EAM (force field) predicts that Co2Ni3Pd3 in P2/m, monoclinic has a volume of 12.7 Å³ per atom.
PBEsol predicts that C4MoZr3 in I4/mmm, tetragonal has a volume of 12.0 Å³ per atom.
r2SCAN predicts that Hg4Pd2Y3 in C2/m, monoclinic has a volume of 22.5 Å³ per atom.
r²SCAN0 predicts that Bi2O2Se in I4/mmm, tetragonal (+1.5% uniaxial strain along [100]) has a volume of 18.3 Å³ per atom. When unstrained Bi2O2Se (I4/mmm) is measured, the volume is 18.49 Å³/atom (diffraction).
r²SCAN+D3(BJ) predicts that ordered Ga0.75Al0.25Se0.625S0.375 in P3m1, trigonal (+3% biaxial strain in the (0001) plane) has a volume of 24.3 Å³ per atom.
PBEsol gives In8NiSc2 in P4/mmm, tetragonal a volume of 21.2 Å³ per atom.
SCAN predicts that TaRu in P4/mmm has a volume of 15.5 Å³ per atom. When it is measured, the volume is 15.37 Å³/atom (diffraction).
PBEsol gives Cs2MoF6 in P-3m1 a volume of 18.6 Å³ per atom.
rSCAN gives LaN2 in Fm-3m, cubic a volume of 16.4 Å³ per atom.
PET-OMAD-S (machine-learned potential) gives InSb7Sc4Y2 in R-3m, rhombohedral (at 4.5 GPa) a volume of 24.6 Å³ per atom.
MACE-MPA-0 (machine-learned potential) predicts that Mg3P4Pd3 in P-43m, cubic has a volume of 19.4 Å³ per atom.
PET-OMat-S (machine-learned potential) predicts that Cu2Lu2S5 in P4_2/m, tetragonal has a volume of 19.5 Å³ per atom.
PBEsol predicts that Co2Fe3Ni7 in C2, monoclinic (+1% biaxial strain in the (001) plane) has a volume of 10.7 Å³ per atom.
PBEsol gives F3HLi4 in Pm-3m, cubic (-1.5% uniaxial strain along [111]) a volume of 8.0 Å³ per atom.
r2SCAN predicts that As3CuGe2 in Cc, monoclinic (at 0.5 GPa) has a volume of 21.8 Å³ per atom.
HSE06 predicts that LiPtRhSc in F-43m, cubic has a volume of 14.9 Å³ per atom.